Computed values

At the MACE-MPA-0 (machine-learned potential) level, AlPbSb (P-3m1) (remark: doubtful: it relaxed to a cell whose proportions differ from the given one's by over 8%) shows a lowest zone-center optical phonon frequency (negative if imaginary) of 22.30 cm⁻¹.
According to PBEsol+D3, CO2 (P42/mnm) (at 0.5 GPa) has a lowest zone-center optical phonon frequency (negative if imaginary) of 105.9 cm⁻¹.
At the MACE-MPA-0 (machine-learned potential) level, Sc3Ag2Cu (P-3m1) shows a lowest zone-center optical phonon frequency (negative if imaginary) of 53.74 cm⁻¹.
According to HSE06 hybrid DFT, ZrHf2S (Cmcm) has a lowest zone-center optical phonon frequency (negative if imaginary) of 71.24 cm⁻¹.
According to GGA-PBEsol, CuInGa4Se8 (P-42m) has a lowest zone-center optical phonon frequency (negative if imaginary) of 49.86 cm⁻¹.
In experiments on unstrained NaO4I (I41/a), the refractive index is 1.743 (powder, at 589 nm, along c, grain immersion in white light). At the GGA-PBEsol level, scheelite-type NaO4I (I41/a) (+1% biaxial strain in the (001) plane) shows a lowest zone-center optical phonon frequency (negative if imaginary) of 89.15 cm⁻¹, an average high-frequency dielectric constant of 3.317 and a directionally averaged long-wavelength refractive index of 1.821.
According to GGA-PBEsol, Pt2ZnGe2 (P-3m1) has a lowest zone-center optical phonon frequency (negative if imaginary) of 43.62 cm⁻¹.
According to WC, BaZrIrAl (F-43m) has a lowest zone-center optical phonon frequency (negative if imaginary) of 92.89 cm⁻¹.
At the HSE06 hybrid DFT level, Mg2Sc6N (Fm-3m) shows a lowest zone-center optical phonon frequency (negative if imaginary) of 66.01 cm⁻¹.
At the r2SCAN meta-GGA level, UFe3B2 (P6/mmm) (+3% biaxial strain in the (0001) plane) shows a lowest zone-center optical phonon frequency (negative if imaginary) of 26.62 cm⁻¹.
According to PET-OMAD-S (machine-learned potential), YZnIn (C2/m) has a lowest zone-center optical phonon frequency (negative if imaginary) of 52.10 cm⁻¹.
At the GGA-PBEsol level, Cs2CaZn2S4 (C2/m) shows a lowest zone-center optical phonon frequency (negative if imaginary) of 46.66 cm⁻¹.
According to r2SCAN meta-GGA, CsRb3S2 (P-4m2) has a lowest zone-center optical phonon frequency (negative if imaginary) of 45.14 cm⁻¹.
At the GGA-PBEsol level, MgZnSSe (R3m) shows a lowest zone-center optical phonon frequency (negative if imaginary) of 66.59 cm⁻¹.
At the EAM (force field) level, Ti3TaCo4Cu4 (Pmm2) shows a lowest zone-center optical phonon frequency (negative if imaginary) of 73.30 cm⁻¹.
According to PET-OMat-S (machine-learned potential), TiNi5 (C2/m) has a lowest zone-center optical phonon frequency (negative if imaginary) of 163.0 cm⁻¹.